When monoclinic TiSiC2 (space group Cm, monoclinic) (pressurized to 4 GPa) is calculated with PBE, the volume is 11.6 Å3/atom. When Ti3MoSi2C6 (space group C2) (-2% biaxial strain in the (001) plane) is calculated with SevenNet-0 (machine-learned potential), the volume is 11.9 Å3/atom. When hexagonal MoSeS (space group P-6m2, hexagonal) (ε_biax = +1.5% in the (0001) plane) is calculated with GFN1-xTB (tight binding) (remark: doubtful: it relaxed to a cell whose proportions differ from the given one's by over 8%), the volume is 19.6 Å3/atom. Experimentally, As (Cmce) has a volume of 22.43 Å³/atom (diffraction). We ran PBE+D3(BJ) on As (space group Cmce) and found that its volume is 21.7 Å3/atom. Measurements on unstrained Zr3GeO8 (I-42m) find a volume of 10.91 Å³/atom (diffraction). When tetragonal Zr3GeO8 (space group I-42m, tetragonal) (ε_biax = -0.8% in the (001) plane) is calculated with LDA, the volume is 10.5 Å3/atom. We ran MACE-MPA-0 (machine-learned potential) on rhombohedral ordered Ge0.25Si0.75 (space group R3m, rhombohedral) and found that its volume is 21.1 Å3/atom. When tetragonal CoNiCu (space group I4mm, tetragonal) (uniaxial strain ∥ [110]: +1%) is calculated with PET-OMat-S (machine-learned potential), the volume is 11.2 Å3/atom. We ran PET-OMat-S (machine-learned potential) on LiZn3 (space group P63/mmc) and found that its volume is 14.4 Å3/atom. When monoclinic NbWS4 (space group Cm, monoclinic) (ε_biax = -1% in the (100) plane) is calculated with GFN1-xTB (tight binding), the volume is 16.1 Å3/atom. Experimentally, unstrained Cu3SbS4 (I-42m) has a volume of 19.49 Å³/atom (diffraction). We ran r2SCAN on famatinite (Cu3SbS4) (ε_biax = +1.5% in the (001) plane) and found that its volume is 19.6 Å3/atom. We ran WC on cubic AuMn (space group Pm-3m, cubic) (remark: not the ground state) and found that its volume is 15.9 Å3/atom. Measurements on ZrCl4 (P2/c) find a volume of 27.82 Å³/atom (diffraction). We ran PET-OMAD-S+D3(BJ) (machine-learned potential) on ZrCl4 (space group P2/c) and found that its volume is 25.6 Å3/atom.